Relaxed structures from a DFT study of interstitial W in PbSe (Fm-3m)

They can include metastable forms and reference structures, such as a clean host or a free molecule. Learned potentials proposed many of the starting structures, and made any amorphous part.

A periodic cell (Pb27Se27W, charge +4, net moment 2 μB), relaxed in DD-RSH-CAM:
55
Lattice="9.2109 0 -9.2109 0 9.2109 -9.2109 9.2109 9.2109 0" pbc="T T T"
Se 9.209 9.184 -15.321
Se 12.37 12.419 -15.288
Se 15.182 15.107 -15.162
W 13.661 13.746 -13.663
Se 9.299 6.127 -12.275
Pb 9.189 9.205 -12.29
Se 12.304 9.202 -12.265
Se 6.161 9.333 -12.251
Se 9.213 12.285 -12.251
Se 15.297 12.46 -12.338
Se 12.348 15.329 -12.321
Pb 6.427 6.435 -12.04
Pb 11.998 11.99 -12.006
Se 12.314 6.12 -9.274
Se 6.148 12.275 -9.25
Se 9.221 3.063 -9.195
Pb 9.181 6.124 -9.194
Se 3.092 9.203 -9.21
Pb 6.111 9.19 -9.207
Se 9.223 9.183 -9.186
Pb 12.241 9.182 -9.224
Se 15.358 9.193 -9.174
Pb 9.182 12.246 -9.201
Se 12.279 12.273 -9.203
Se 9.239 15.313 -9.205
Pb 12.239 15.351 -9.174
Pb 6.145 3.013 -9.142
Se 6.136 6.099 -9.136
Pb 12.026 6.398 -6.423
Pb 6.365 11.985 -6.384
Pb 9.127 3.005 -6.166
Pb 6.128 6.092 -6.151
Pb 3.013 9.161 -6.186
Pb 9.161 9.167 -6.159
Pb 15.32 9.17 -6.155
Pb 9.207 15.334 -6.16
Se 6.146 2.948 -6.131
Se 9.147 6.096 -6.098
Se 3.008 6.182 -6.135
Se 6.13 9.066 -6.097
Se 12.282 9.291 -6.13
Se 9.258 12.265 -6.122
Pb 12.252 12.277 -6.136
Pb 0.042 3.058 -3.066
Se 3.088 3.086 -3.081
Pb 6.112 3.099 -3.072
Pb 3.082 6.138 -3.095
Pb 6.144 9.192 -3.061
Se 9.244 9.211 -3.058
Pb 12.259 9.253 -3.095
Se 6.158 6.216 -2.992
Pb 9.158 6.157 -3.046
Pb 3.04 3.049 -0.064
Pb 6.141 6.139 -0.015
Pb 9.183 9.196 -0.014

A periodic cell (Pb27Se27W, charge +3, net moment 3 μB), relaxed in DD-RSH-CAM:
55
Lattice="9.2109 0 -9.2109 0 9.2109 -9.2109 9.2109 9.2109 0" pbc="T T T"
Pb 15.334 18.354 -15.383
Se 9.235 9.172 -15.331
Se 12.485 12.385 -15.263
Se 15.264 15.103 -15.238
W 13.608 13.994 -13.613
Se 15.265 12.43 -12.439
Se 9.267 6.126 -12.293
Pb 12.27 6.145 -12.288
Pb 9.167 9.212 -12.313
Se 12.301 9.201 -12.258
Se 6.155 9.253 -12.268
Se 9.181 12.29 -12.269
Se 12.252 15.465 -12.197
Pb 6.408 6.364 -11.998
Pb 12.012 12.029 -12.036
Se 6.152 12.254 -9.3
Se 9.232 3.062 -9.207
Pb 9.177 6.122 -9.203
Se 12.321 6.132 -9.218
Se 3.097 9.2 -9.187
Pb 6.112 9.2 -9.214
Se 9.233 9.182 -9.193
Pb 12.255 9.206 -9.21
Se 15.371 9.175 -9.197
Pb 15.358 12.223 -9.193
Pb 9.181 12.25 -9.213
Se 12.298 12.285 -9.18
Pb 6.141 15.328 -9.211
Se 9.24 15.317 -9.206
Pb 3.038 6.145 -9.126
Se 6.145 6.097 -9.134
Pb 11.994 6.342 -6.394
Pb 6.308 12.033 -6.33
Se 6.208 2.927 -6.188
Pb 9.167 2.996 -6.181
Pb 3.046 9.172 -6.156
Pb 9.163 9.184 -6.171
Pb 9.194 15.314 -6.152
Pb 6.101 6.065 -6.119
Se 9.159 6.099 -6.12
Se 3.049 6.153 -6.085
Se 6.155 9.031 -6.12
Se 12.304 9.22 -6.121
Se 9.315 12.254 -6.127
Pb 12.26 12.276 -6.143
Pb 3.03 0.084 -3.082
Se 3.063 3.119 -3.054
Pb 6.11 3.081 -3.082
Pb 9.122 6.15 -3.059
Pb 6.11 9.2 -3.096
Se 9.23 9.202 -3.061
Pb 9.203 12.273 -3.088
Se 6.116 6.182 -3.021
Pb 3.051 3.052 -0.019
Pb 9.183 9.194 -0.023

A periodic cell (Pb27Se27W, charge +2, net moment 2 μB), relaxed in DD-RSH-CAM:
55
Lattice="9.2109 0 -9.2109 0 9.2109 -9.2109 9.2109 9.2109 0" pbc="T T T"
Se 9.238 9.172 -15.353
Pb 9.184 12.201 -15.398
Pb 15.339 18.33 -15.372
Se 12.482 12.388 -15.262
Se 15.247 15.096 -15.225
W 13.549 14.038 -13.552
Se 15.264 12.411 -12.467
Se 9.262 6.125 -12.321
Pb 12.257 6.158 -12.264
Pb 9.165 9.202 -12.32
Se 12.301 9.221 -12.269
Se 6.145 9.255 -12.293
Se 9.164 12.287 -12.291
Se 12.22 15.528 -12.181
Pb 6.386 6.354 -11.982
Pb 12.001 12.048 -12.02
Se 6.151 12.231 -9.314
Se 9.235 3.057 -9.226
Pb 9.193 6.122 -9.212
Se 12.34 6.129 -9.234
Se 3.102 9.207 -9.195
Pb 6.129 9.19 -9.202
Se 9.233 9.19 -9.21
Pb 12.282 9.198 -9.194
Se 15.38 9.178 -9.219
Pb 15.383 12.21 -9.192
Pb 3.076 12.272 -9.202
Pb 9.196 12.253 -9.209
Se 12.304 12.279 -9.171
Pb 6.154 15.306 -9.19
Se 9.247 15.312 -9.228
Pb 3.065 6.135 -9.091
Se 6.143 6.086 -9.113
Pb 11.975 6.328 -6.383
Pb 6.313 12.084 -6.31
Se 6.219 2.896 -6.208
Pb 9.171 9.178 -6.167
Pb 9.179 15.295 -6.161
Pb 3.072 3.078 -6.122
Pb 6.092 6.061 -6.1
Se 9.121 6.085 -6.129
Se 3.023 6.151 -6.083
Se 6.161 9.048 -6.144
Pb 3.066 9.175 -6.138
Se 12.314 9.229 -6.128
Se 9.33 12.227 -6.146
Pb 3.038 0.126 -3.075
Se 3.059 3.125 -3.058
Pb 6.111 3.091 -3.082
Pb 9.091 6.136 -3.082
Pb 6.11 9.191 -3.098
Se 9.222 9.209 -3.08
Pb 9.186 12.276 -3.092
Se 6.102 6.172 -3.007
Pb 9.21 9.18 -0.029

A periodic cell (Pb27Se27W), relaxed in DD-RSH-CAM:
55
Lattice="9.2109 0 -9.2109 0 9.2109 -9.2109 9.2109 9.2109 0" pbc="T T T"
Se 9.232 9.174 -15.372
Pb 9.215 12.209 -15.403
Pb 15.348 18.303 -15.359
Se 12.546 12.373 -15.285
Se 15.201 15.064 -15.225
W 13.453 14.2 -13.493
Se 15.252 12.41 -12.542
Se 9.311 6.173 -12.339
Pb 12.272 6.197 -12.252
Se 6.156 9.243 -12.33
Pb 9.188 9.22 -12.326
Se 12.32 9.226 -12.295
Se 9.134 12.3 -12.314
Pb 18.378 12.306 -12.336
Pb 12.088 12.121 -12.128
Se 12.219 15.69 -12.137
Pb 6.351 6.241 -11.985
Se 6.198 12.223 -9.375
Se 12.388 6.17 -9.255
Pb 9.253 12.258 -9.255
Se 9.289 15.289 -9.255
Pb 9.254 18.39 -9.254
Se 9.249 3.034 -9.237
Pb 9.216 6.118 -9.233
Se 3.111 9.214 -9.209
Pb 6.16 9.189 -9.216
Se 9.233 9.164 -9.222
Pb 12.329 9.223 -9.193
Se 15.382 9.173 -9.239
Pb 15.397 12.207 -9.22
Pb 3.128 12.299 -9.17
Se 12.328 12.299 -9.158
Pb 6.165 15.301 -9.181
Pb 3.092 6.118 -9.064
Se 6.192 6.086 -9.073
Pb 11.932 6.226 -6.352
Se 6.28 2.862 -6.28
Pb 6.283 12.124 -6.289
Se 9.036 6.099 -6.163
Se 6.158 9.02 -6.168
Pb 9.202 9.191 -6.164
Se 9.373 12.229 -6.186
Pb 9.158 15.302 -6.164
Pb 3.086 3.079 -6.137
Pb 6.059 6.047 -6.082
Se 2.955 6.209 -6.09
Pb 3.102 9.238 -6.144
Se 12.318 9.218 -6.137
Pb 3.071 0.209 -3.091
Pb 6.124 3.088 -3.1
Pb 9.091 6.123 -3.122
Pb 6.139 9.242 -3.108
Se 9.229 9.222 -3.107
Se 3.027 3.168 -3.034
Se 6.144 6.221 -2.969

A periodic cell (Pb27Se27W, charge +2, net moment 4 μB), relaxed in DD-RSH-CAM:
55
Lattice="9.2109 0 -9.2109 0 9.2109 -9.2109 9.2109 9.2109 0" pbc="T T T"
Pb 9.21 12.229 -15.393
Pb 15.342 18.366 -15.364
Se 9.226 9.186 -15.349
Se 12.42 12.384 -15.341
Se 15.251 15.137 -15.235
W 13.645 13.927 -13.611
Se 15.361 12.381 -12.403
Se 9.303 6.142 -12.291
Pb 9.193 9.2 -12.302
Se 6.159 9.289 -12.29
Se 12.298 9.264 -12.278
Se 9.225 12.286 -12.275
Se 12.265 15.509 -12.257
Pb 6.388 6.361 -12.022
Pb 12.034 12.051 -12.046
Se 12.293 6.146 -9.295
Se 6.151 12.258 -9.294
Se 9.226 3.069 -9.219
Pb 9.201 6.127 -9.204
Pb 3.057 6.154 -9.177
Se 3.085 9.214 -9.217
Pb 6.133 9.195 -9.202
Se 9.222 9.2 -9.208
Pb 12.277 9.198 -9.21
Se 15.365 9.188 -9.217
Pb 15.376 12.234 -9.216
Pb 9.19 12.266 -9.2
Se 12.284 12.285 -9.223
Pb 6.143 15.328 -9.227
Se 9.219 15.344 -9.213
Se 6.145 6.11 -9.126
Pb 12.031 6.34 -6.38
Pb 6.3 12.055 -6.31
Se 6.198 2.942 -6.191
Se 3.023 6.182 -6.159
Pb 3.055 9.211 -6.178
Pb 9.185 9.185 -6.157
Pb 3.072 3.082 -6.133
Pb 6.107 6.063 -6.112
Se 9.135 6.111 -6.142
Se 6.154 9.06 -6.145
Se 12.301 9.279 -6.15
Se 9.3 12.257 -6.146
Pb 9.22 15.322 -6.148
Pb 3.066 0.085 -3.094
Pb 6.123 3.089 -3.086
Se 3.108 3.16 -3.1
Pb 3.096 6.149 -3.101
Pb 9.173 6.157 -3.064
Pb 6.157 9.212 -3.077
Se 9.229 9.212 -3.069
Pb 9.211 12.278 -3.087
Se 6.163 6.185 -3.017
Pb 3.073 3.067 -0.007
Pb 9.205 9.192 -0.015

A periodic cell (Pb27Se27W, charge +1, net moment 1 μB), relaxed in DD-RSH-CAM:
55
Lattice="9.2109 0 -9.2109 0 9.2109 -9.2109 9.2109 9.2109 0" pbc="T T T"
Se 9.232 9.169 -15.354
Pb 9.19 12.195 -15.41
Pb 15.331 18.317 -15.366
Se 12.504 12.373 -15.281
Se 15.222 15.074 -15.21
W 13.501 14.049 -13.517
Se 15.259 12.414 -12.481
Se 9.297 6.144 -12.326
Pb 12.268 6.169 -12.264
Se 6.163 9.249 -12.293
Pb 9.171 9.205 -12.322
Se 12.322 9.257 -12.28
Se 9.15 12.296 -12.278
Se 12.244 15.591 -12.156
Pb 6.386 6.312 -11.977
Pb 12.003 12.068 -12.036
Se 6.167 12.228 -9.337
Se 9.238 3.044 -9.224
Pb 9.182 6.112 -9.22
Se 12.348 6.141 -9.229
Se 3.101 9.196 -9.201
Pb 6.131 9.187 -9.207
Se 9.229 9.161 -9.205
Pb 12.287 9.205 -9.199
Se 15.378 9.164 -9.207
Pb 9.204 12.238 -9.219
Pb 15.387 12.2 -9.199
Pb 3.099 12.266 -9.192
Se 12.299 12.282 -9.167
Pb 6.147 15.297 -9.181
Se 9.261 15.297 -9.231
Pb 3.067 6.117 -9.095
Se 6.151 6.085 -9.082
Pb 11.948 6.298 -6.378
Pb 6.286 12.088 -6.306
Se 6.246 2.879 -6.234
Pb 9.161 9.18 -6.171
Pb 9.163 15.295 -6.165
Pb 3.067 3.077 -6.126
Pb 6.072 6.049 -6.092
Se 9.087 6.099 -6.136
Se 2.988 6.172 -6.077
Se 6.148 9.029 -6.133
Pb 3.067 9.195 -6.146
Se 12.309 9.213 -6.127
Se 9.341 12.24 -6.147
Pb 3.04 0.151 -3.082
Pb 6.101 3.088 -3.092
Pb 9.109 6.125 -3.096
Pb 6.118 9.202 -3.095
Se 9.243 9.209 -3.082
Pb 9.182 12.274 -3.111
Se 3.041 3.165 -3.042
Se 6.135 6.201 -2.972
Pb 9.211 9.183 -0.037

A periodic cell (Pb27Se27W, charge +1, net moment 3 μB), relaxed in DD-RSH-CAM with forces of up to 0.15 eV/Å left:
55
Lattice="9.2109 0 -9.2109 0 9.2109 -9.2109 9.2109 9.2109 0" pbc="T T T"
Pb 9.192 12.204 -15.392
Pb 15.321 18.337 -15.362
Se 9.225 9.18 -15.349
Se 12.438 12.352 -15.33
Se 15.229 15.114 -15.208
W 13.546 13.98 -13.569
Se 15.33 12.379 -12.417
Se 9.309 6.136 -12.293
Pb 9.166 9.185 -12.322
Se 6.155 9.287 -12.29
Se 12.305 9.27 -12.262
Se 9.206 12.282 -12.271
Pb 18.389 12.269 -12.294
Se 12.257 15.559 -12.206
Pb 6.359 6.338 -11.993
Pb 12.01 12.057 -12.029
Se 12.323 6.137 -9.285
Se 6.152 12.221 -9.291
Se 9.221 3.052 -9.207
Pb 9.196 6.112 -9.215
Se 3.094 9.209 -9.199
Pb 6.115 9.173 -9.204
Se 9.229 9.192 -9.197
Pb 12.28 9.182 -9.2
Se 15.384 9.18 -9.202
Pb 15.37 12.211 -9.213
Pb 3.067 12.266 -9.199
Pb 9.184 12.261 -9.206
Se 12.29 12.274 -9.207
Pb 6.14 15.306 -9.207
Se 9.235 15.327 -9.206
Pb 9.202 18.379 -9.239
Pb 3.06 6.128 -9.131
Se 6.146 6.083 -9.082
Pb 11.973 6.315 -6.364
Pb 6.29 12.076 -6.292
Se 6.207 2.903 -6.194
Pb 3.038 9.189 -6.166
Pb 9.163 9.161 -6.158
Pb 9.193 15.298 -6.151
Pb 3.069 3.084 -6.122
Pb 6.066 6.034 -6.082
Se 9.083 6.086 -6.117
Se 2.994 6.163 -6.13
Se 6.161 9.06 -6.142
Se 12.316 9.259 -6.127
Se 9.307 12.225 -6.143
Pb 3.047 0.116 -3.096
Pb 6.112 3.095 -3.088
Se 3.097 3.16 -3.086
Pb 3.079 6.147 -3.083
Pb 9.135 6.133 -3.069
Pb 6.136 9.205 -3.075
Se 9.235 9.21 -3.062
Se 6.155 6.185 -2.983
